trigonal F1 O2 Rb1 Se1 (P31, No. 144)
functional: GW (G0W0 from r²SCAN)
calculated band gap: 6.3 eV

NaVMoO6 (P21/m)
functional: HSE06
calculated band gap: 4.2 eV

ErGeNbO6 (P312)
functional: r²SCAN
remark: 4f levels left out
calculated band gap: 3.4 eV

Sr2H3I (P-3m1)
functional: G0W0 with spin-orbit coupling
calculated band gap: 4.1 eV

rhombohedral ordered HfSe0.5S1.5 (R-3m, No. 166)
functional: HSE06
calculated band gap: 1.4 eV

rhombohedral As2 Na1 Sn2 (R-3m, No. 166)
functional: r²SCAN+rVV10
calculated band gap: 0.0 eV
measured: band gap 0 eV (a metal, no gap)

B2 VRu (Pm-3m)
functional: PBE
calculated band gap: 0.0 eV
measured: band gap 0 eV (CsCl type, a metal, no gap)

Si2OCl2 (C2/m), start: r²SCAN
functional: GW (G0W0 from r²SCAN)
calculated band gap: 2.8 eV

tetragonal I1 N9 Rb4 (I4/mmm, No. 139)
functional: r²SCAN+rVV10
calculated band gap: 4.4 eV

TlYS2 (R-3m)
functional: HSE06
calculated band gap: 2.0 eV

monoclinic Cu3 K1 Te2 (C2/m, No. 12)
functional: DD-r²SCANH with spin-orbit coupling
calculated band gap: 1.2 eV

CuAlBr4 (P-42c)
functional: r²SCAN
calculated band gap: 2.7 eV
measured: optical gap 4.39 eV (powder, diffuse reflectance onset)

orthorhombic Ga1 Os3 P1 Si1 (P212121, No. 19)
functional: r²SCAN
calculated band gap: 0.4 eV

tetragonal Mn1 Rb1 Sb1 (P4/nmm, No. 129)
functional: HSE06
calculated band gap: 1.7 eV

cubic calcium scandate (CaSc2O4) (Fd-3m, No. 227)
functional: an optimally tuned hybrid
calculated band gap: 6.5 eV

orthorhombic O4 Sn1 Zr1 (Cmmm, No. 65)
functional: HSE06
calculated band gap: 3.9 eV

orthorhombic Pt1 Rb2 Se2 (Immm, No. 71)
functional: DD-r²SCANH with spin-orbit coupling
calculated band gap: 2.5 eV

tetragonal Al1 Mg4 P1 S4 (I-4, No. 82)
functional: HSE06
calculated band gap: 3.4 eV

6H-Ba3SrTa2O9
functional: PBE0
calculated band gap: 6.6 eV

MgSnO3 (R3c)
functional: r²SCAN
calculated band gap: 3.2 eV
measured: MgSnO3 (phase not stated): optical gap 3.38 eV (film, direct allowed, spray-deposited from 1:1 Mg:Sn solution, annealed at 500 C, Tauc plot)

rhombohedral Cd1 K2 O6 Se2 (R-3m, No. 166)
functional: HSE06
calculated band gap: 5.5 eV
measured: band gap 4.77 eV (powder, UV-vis diffuse reflectance)

rhombohedral Ba1 H1 N1 Sr1 (R3m, No. 160)
functional: DD-r²SCANH with spin-orbit coupling
calculated band gap: 3.2 eV

triclinic Ag1 Mo1 Nb1 O6 (P1, No. 1)
functional: PBE0
calculated band gap: 3.8 eV

trigonal Li1 Se1 Te1 Zr1 (P3m1, No. 156)
functional: HSE06
calculated band gap: 0.0 eV